1. orthorhombic Ta₂Se₅ (No. 59), nanosheet, 2 ML: PBE+D3(BJ) calculated bandgap 0.63 eV
2. CdHgSe2 (P3m1), (11-20) surface, 4.4 Å film: DFT-HSE06 calculated bandgap 2.53 eV
3. AlBN₂, nanosheet: DFT (LDA) calculated bandgap 3.31 eV
4. diamond-cubic germanium (001) surface (No. 227), hydrogen-terminated film, 7.2 Å thick: DFT (LDA) calculated bandgap 1.17 eV
5. TiSiC2 (R3m), (11-20) surface, 9.6 Å film: HSE03 calculated bandgap 1.32 eV
6. orthorhombic HfTi₃O₈ (No. 21): DFT-HSE06 calculated bandgap 3.76 eV
7. rhombohedral cesium tribromogermanate: DFT-r2SCAN calculated bandgap 1.51 eV
8. wurtzite cadmium(II) telluride (No. 186): HSE06@PBE calculated bandgap 1.29 eV [experiment: CdTe (P63mc): band gap 1.47 eV (film, UV-Vis absorption)]
9. lautite (CuAsS) (Pnma), (010) surface, 3.8 Å film: DFT-PBEsol (remark: doubtful: the gap is so narrow that the bands may be crossed or inverted) calculated bandgap 0.05 eV
10. orthorhombic Ga₂SeS (100) surface (No. 31), 9.3 Å thick film: DFT (LDA) calculated bandgap 1.09 eV
11. delta-tungsten mononitride (11-20) surface (No. 187), 7.2 Å thick film: DFT-r2SCAN calculated bandgap 0.00 eV
12. monoclinic Si₃Sn₂Ge (No. 8): DFT-PBE (remark: doubtful: the gap is so narrow that the bands may be crossed or inverted) calculated bandgap 0.14 eV
13. Ge2HfSi3N8 (Pm): DFT-r2SCAN calculated bandgap 3.04 eV
14. InSn (C2/m), (010) surface, 6.6 Å film: DFT-PBEsol calculated bandgap 0.00 eV [experiment: bulk InSn (phase not stated): band gap 0 eV (a metal, no gap)]
15. wurtzite AlN (P63mc): HSE06@PBE calculated bandgap 5.36 eV [experiment: band gap 6.2 eV (wurtzite, 298 K)]
16. Nb, (001) film, about 10 Å thick: DFT (LDA) calculated bandgap 0.00 eV